compound; space group; case; measured; functional; remark; result
AgHg2GaSe2S2; Fmm2; -; -; PBEsol; -; "polycrystalline transverse sound velocity 1.585 km/s; Debye temperature (elastic) 182.4 K"
Ru5GeSi4; P4/mmm; -; -; PET-OMAD-S (machine-learned potential); -; "C44 87.16 GPa; VRH Poisson's ratio 0.309; isotropic aggregate VP 6.492 km/s; polycrystalline transverse sound velocity 3.415 km/s; Debye temperature (elastic) 489.4 K"
Ta2MoGa (110); P4/mmm; 7.0-Å-thick slab; -; r2SCAN; -; theoretical bandgap 0.0 eV
Sr2FeAlO6; P4/mmm; V_{Sr}^{0} defect, 40 atoms per supercell; -; r2SCAN; doubtful; total spin magnetic moment of the cell 17.68 μB
ErPd2Si2; I4/mmm; -; a = 4.099, c = 9.876 Å (tetragonal ThCr2Si2-type, 300 K, powder X-ray diffraction); PBEsol; -; "unit-cell parameter a 4.091 Å; lattice constant c 9.930 Å; mass per unit volume 8.716 g/cc; mean distance to the closest neighbouring atom 2.525 Å; shortest interatomic distance 2.318 Å"
La2Pd3ZnGe4; C222; Cu_{Ge} defect (site 2 of 3), on 1 of 12 sublattice sites; -; PBEsol; -; substitution energy E_sub 1.0 eV
ordered Hg0.25Zn0.75Se (11-20); P3m1; 10.1-Å-thick slab; -; HSE06; -; theoretical Eg (direct) 2.136 eV
LaFeSi2; P21/m; neutral Fe-on-Si antisite (3-fold site), 32-atom cell; -; PBEsol; -; "electronic density of states near the Fermi level (within about 0.4 eV) 0.671 states/eV per atom; spin polarization ratio near the Fermi energy -4.33 %; total spin magnetic moment of the cell 1.975 μB; maximum site-projected spin moment 1.904 μB"
HfNiZn11; P-1; V_{Zn}^{0} defect (next to 1 Hf, 1 Ni and 12 Zn), 26 atoms per supercell; -; AM05; -; electronic density of states near the Fermi level (within about 0.4 eV) 0.362 states/eV per atom
LaPt2Ge (100); Pnma; 7.6-Å-thick slab; -; r2SCAN; -; electronic density of states near the Fermi level (within about 0.2 eV) 0.600 states/eV per atom
Hf2Zr7; P-62m; Nb_{Zr} defect (11-fold site), on 1 of 21 sublattice sites; -; HSE06; doubtful: it includes the strain energy of another functional's geometry; substitution energy E_sub 0.5 eV
purple gold (AuAl2); -; Ga_{Au} defect, dopant: Ga, 5%; -; HSE06; -; electronic density of states near the Fermi level (within about 0.4 eV) 0.245 states/eV per atom
TiTa6W; Pm-3; Hf_{Ti} defect, on 1 of 4 sublattice sites; -; rev-vdW-DF2; doubtful: it includes the strain energy of another functional's geometry; substitution energy E_sub 0.2 eV
YNbN2; P63/mmc; Zr substituting for Nb, 1 in 8; -; HSE06; doubtful: it includes the strain energy of another functional's geometry; substitution energy E_sub -0.7 eV
SrPdAs; P63/mmc; (11-20) surface, 6.4 Å film; -; MACE-MPA-0 (machine-learned potential); -; surface formation energy 0.9 J/m2
NiCu (100); Pnma; 10.5-Å-thick slab; -; vdW-DF2; -; "electronic density of states near the Fermi level (within about 0.2 eV) 1.157 states/eV per atom; maximum site-projected spin moment 0.419 μB"